Simulation summary

At the DFT (r2SCAN) level, Cs3Fe2Br9 in R-3c shows a crystallographic density D_x of 4.29 g/cc, an E_hull (compound itself excluded from the hull) of 14 meV atom⁻¹ and an E_coh per atom of 3.02 eV/atom.
According to DFT (r2SCAN), monoclinic AgTmKO2 in P2/m, No. 10 has a mean atomic volume of 16.0 Å³/atom.
According to r2SCAN+U+rVV10, monoclinic V2ScO6 in Cm, No. 8 has a K_0 of 51 GPa.
According to DFT (r2SCAN), trigonal MnV6Ta3Si2 in P3m1, No. 156 has a maximum atomic magnetic moment μ_max of 3.46 Bohr magnetons, a magnetic polarization J of 0.00 T, a modulus of the electron spin polarization P(E_F) of 0.00 % and an energy of the lowest non-ferromagnetic order relative to the ferromagnetic state of -36 meV per magnetic atom.
According to r2SCAN+rVV10, the orthorhombic Ba3SiO (001) surface in Pnma, No. 62 has a surface energy per unit area of 0.63 J/m2.
At the hybrid DFT (HSE06) level, monoclinic YPS4 in P21/c, No. 14 shows a computed E_g^dir of 3.45 eV.
According to HSE06 with spin-orbit coupling, cubic antiperovskite BiSr3N has a computed bandgap energy of 0.60 eV. In experiments on it, the band gap is 0.89 eV (powder, diffuse reflectance).
According to DFT (r2SCAN), MoGa2B in Pmmm has a mean atomic volume of 15.9 Å³/atom.
According to r2SCAN+rVV10, Bi2Ge2S5 in Pnma has a net spin moment of 0.00 μB per atom.
At the DFT (r2SCAN) level, trigonal Mn3Ti2Sb in P-3m1, No. 164 shows a crystallographic density D_x of 6.85 g/cc, an E_coh per atom of 3.81 eV/atom and a D(E_F) of 0.679 per eV per atom.
At the DFT (r2SCAN) level, the (100) surface of PrNd3 in I4/mmm shows a vacuum work function of 2.66 eV.
At the DFT (r2SCAN) level, orthorhombic Al4Ni3Tc7V7B14 in Amm2, No. 38 shows an elastic shear modulus of 170 GPa and a Young's modulus E of 420 GPa.
At the r2SCAN+rVV10 level, CsCuTe4 in P212121 shows an E_f of -0.42 eV/atom.
At the DFT (r2SCAN) level, tetragonal Th3LiSbO5 in P4/nmm, No. 129 shows a mean atomic volume of 16.8 Å³/atom.
At the DFT (r2SCAN) level, MgVCrCuZnSn in Cmcm shows a mean atomic volume of 16.3 Å³/atom.
According to DFT (r2SCAN), monoclinic FeKSe2 in C2/c, No. 15 has a K_0 of 26 GPa.
According to DFT (r2SCAN), trigonal Sc9B in P-3m1, No. 164 has a crystallographic density D_x of 3.05 g/cc, an E_hull (compound itself excluded from the hull) of 17 meV atom⁻¹, an E_coh per atom of 4.36 eV/atom and a D(E_F) of 0.80 per eV per atom.
At the DFT (r2SCAN) level, tetragonal Be2Ni in I4/mmm, No. 139 shows a K_0 of 167 GPa.
According to hybrid DFT (HSE06), trigonal SrLiNaS2 in P3m1, No. 156 has a computed E_g^dir of 4.40 eV.
According to DFT (r2SCAN), monoclinic Pd6LaSi3 in P21/c, No. 14 has a crystallographic density D_x of 8.64 g/cc, an E_hull (compound itself excluded from the hull) of -12 meV atom⁻¹, an E_coh per atom of 5.08 eV/atom and a D(E_F) of 0.40 per eV per atom.
According to DFT (r2SCAN), Ba3Y2P4 in R32 has a net spin moment of 0.00 μB per atom.
At the G0W0@HSE06 with spin-orbit coupling level, SnGe in F-43m shows a signed inversion gap at the G0W0 level (negative when bands are inverted) of -0.22 eV, a class margin from G₀W₀ quasiparticle energies of 0.22 eV and a lasting inversion energy from one-shot GW of 0.00 eV.
At the DFT (r2SCAN) level, CoIr7 in Fm-3m (remark: the magnetic order is undecided) shows a maximum atomic magnetic moment μ_max of 2.28 Bohr magnetons, a magnetic polarization J of 0.35 T, a modulus of the electron spin polarization P(E_F) of 11 % and an energy of the lowest non-ferromagnetic order relative to the ferromagnetic state of 3 meV per magnetic atom.
At the DFT (r2SCAN) level, Cu4TaO4 in P2/c shows a net spin moment of 0.00 μB per atom.